Within PET-OMat-S (machine-learned potential), tantalum nitride (Ta$_{3}$N$_{5}$) (Imm2) is found to have a volume of 11.7 Å3/atom. In the lab, Ta3N5 (Cmcm) shows a volume of 12.82 Å³/atom (diffraction).

Within DFT-LDA, manganese sulfide (MnS) (P6$_{3}$/mmc) is found to have a volume of 13.3 Å3/atom. In the lab, MnS (F-43m) shows a volume of 21.95 Å³/atom (diffraction).

3C-SiC (F$\bar{4}$3m) (uniaxial [110] strain of +1.2%) was studied in MACE-MPA-0 (machine-learned potential), where its volume equals 10.6 Å3/atom. Experimentally, unstrained SiC (F-43m) has a volume of 10.35 Å³/atom (diffraction).

Within GFN1-xTB (tight binding), Ti$_{3}$HfCN$_{3}$ (R3m) (biaxially strained by +4.5% in the (0001) plane) is found to have a volume of 10.2 Å3/atom.

indium gallium aluminum nitride (In$_{2}$GaAlN$_{4}$) (P1) (ordered P1 structure with 56% unlike-atom pairs) was studied in GGA-PBEsol, where its volume equals 13.1 Å3/atom.

hafnium tantalum nitride (HfTaN$_{2}$) (R3m) was studied in PET-MAD-S 1.6 (machine-learned potential), where its volume equals 13.9 Å3/atom.

CaWO3 (Pm-3m) (at 2 GPa) was studied in r²SCAN, where its volume equals 12.2 Å3/atom.

In$_{4}$NPAs$_{2}$ (P$\bar{4}$2m) (pressure: 2 GPa) was studied in GGA-PBEsol, where its volume equals 23.2 Å3/atom.

intermetallic RhPd$_{2}$Ni (Pmm2) was studied in GGA-PBEsol, where its volume equals 13.4 Å3/atom.

Within SCC-DFTB (tight binding), Ag (C2/m) is found to have a volume of 19.3 Å3/atom. Experiment gives Ag (Fm-3m) a volume of 16.87 Å³/atom (diffraction).

θ-Al$_{2}$O$_{3}$ (pressure: 7.5 GPa) was studied in PET-OMAD-S+D3(BJ) (machine-learned potential), where its volume equals 8.9 Å3/atom. In experiments on Al2O3 (C2/m) at ambient pressure, the volume is 9.37 Å³/atom (diffraction).

Rh2O3(II)-type In$_{2}$O$_{3}$ was studied in GGA-PBE, where its volume equals 12.9 Å3/atom. In experiments on In2O3 (R-3c), the volume is 12.61 Å³/atom (diffraction).